According to PBEsol, RuCoAl2 (P4/mmm) has an elastic constant C13 of 144.3 GPa, an elastic constant C33 of 342.4 GPa, an elastic constant C44 of 134.2 GPa, a Poisson's ratio (Hill average) of 0.258, a longitudinal speed of sound in a polycrystal of 7.060 km/s and a transverse speed of sound in a polycrystal of 4.031 km/s.

At the PBE level, C2 Hf2 N1 Zr1 (P-3m1, no. 164) (cell parameters taken from Hf2TaC2N) shows a density of states within about 0.2 eV of the Fermi level of 0.162 states/eV per atom.

According to PBEsol, Co1 Cu2 Ti1 (P4mm, no. 99) has a volume of 12 Å³ per atom.

At the MACE-MPA-0 (machine-learned potential) level, C1 N1 Nb1 Ta1 (P3m1, no. 156) shows a lowest optical phonon at the zone centre (negative if imaginary) of 106.2 cm⁻¹.

At the r²SCAN level, Ag2 B1 C2 (I4/mmm, no. 139) shows a resistivity times mean free path, ρλ (along c) of 298.9 10⁻¹⁶ Ω m².

At the PBE level, Pd1 Ru1 (P4/mmm, no. 123) (remark: doubtful: the cell and its end members may not have kept one structure) shows an energy of mixing from Pd and Ru in the Fm-3m structure of 207.5 meV/atom.

According to PBE, δ1-MoN has a volume of 10 Å³ per atom. In experiments on MoN (P63mc), the volume is 10.01 Å³/atom (diffraction).

According to PBEsol, ordered In0.25Al0.75P (P-4m2, no. 115) has a calculated smallest direct gap of 1.464 eV.

According to LDA, ordered CsI0.25Cl0.75 (Im-3m, no. 229) has a static dielectric constant of 10.

According to r²SCAN, zinc-blende BeSe (F-43m, no. 216) (ε = +1.5% along [111], all other strain components zero) has an energy relative to the unstrained cell of 1.965 meV/atom and a uniaxial stress, positive in tension of 2.510 GPa.

At the r²SCAN level, FeSi-type PdAl shows a volume of 14 Å³ per atom.

At the PBE level, rock-salt PbTe shows a Poisson's ratio (Hill average) of 0.244, a longitudinal speed of sound in a polycrystal of 3.002 km/s, a transverse speed of sound in a polycrystal of 1.747 km/s and an elastic Debye temperature of 176.0 K. In experiments on it, the Poisson's ratio is 0.256 (isotropic average of measured elastic constants), the longitudinal speed of sound is 2900 m/s (NaCl type), the transverse speed of sound is 1610 m/s (300 K, ultrasonic pulse-echo) and the Debye temperature is 125 K (cubic, single crystal).

At the WC level, rock-salt SrSe (Fm-3m) (-1.5% biaxial strain in the (001) plane) shows a volume of 29 Å³ per atom. In experiments on unstrained SrSe (Fm-3m), the volume is 30.23 Å³/atom (diffraction).

At the PBEsol level, Si5 Sn1 (I-4m2, no. 119) (-3% (001) biaxial strain) shows a volume of 21 Å³ per atom.

At the PET-OMAD-S (machine-learned potential) level, cubic GaP shows a volume of 20 Å³ per atom. Experiment gives GaP (F-43m) a volume of 20.24 Å³/atom (diffraction).

At the LDA level, rock-salt ScS (Fm-3m) shows a density of states within about 0.4 eV of the Fermi level of 0.498 states/eV per atom.

At the PBEsol level, Li1 O2 Sc1 (I41/amd, no. 141) shows a lowest optical phonon at the zone centre (negative if imaginary) of 147.8 cm⁻¹.

According to B3LYP, scheelite-type KTcO4 (I41/a) has a calculated smallest direct gap of 5.089 eV.

According to PBEsol, C2 Hf1 V1 W1 (R3m, no. 160) has an elastic constant C33 of 481.5 GPa, an elastic constant C44 of 144.5 GPa, a Drude plasma energy (mean over directions) of 4.181 eV, a Drude plasma energy (in the basal plane) of 4.170 eV, a Drude plasma energy (along c) of 4.202 eV and a resistivity times mean free path, ρλ (mean over directions) of 15.50 10⁻¹⁶ Ω m².

At the PBEsol level, beta-LiAl shows a lowest optical phonon at the zone centre (negative if imaginary) of 272.0 cm⁻¹.

At the LDA level, zinc-blende CdTe (F-43m) (at 2 GPa) shows an electron effective mass of 0.06 electron masses. As measured, CdTe (F-43m) at ambient pressure has an electron mass of 0.095 m_e.

At the PBEsol level, H2 Ti1 (I4/mmm, no. 139) (cell parameters taken from HfH2) shows a mean distance to the nearest neighbour of 2.028 Å and a mean distance from the Ti site to its 8 nearest neighbours of 2.028 Å.

According to PBEsol, As2 O1 Si2 (Cmc21, no. 36) has an electron effective mass of 0.37 electron masses.

According to PET-OMAD-S (machine-learned potential), Ni2 Si2 Zr1 (I4/mmm, no. 139) has a shear modulus (Hill average) of 67.06 GPa, a Young's modulus (Hill average) of 177.5 GPa, an elastic constant C11 of 231.3 GPa, an elastic constant C12 of 105.8 GPa, an elastic constant C13 of 147.8 GPa and an elastic constant C33 of 259.7 GPa.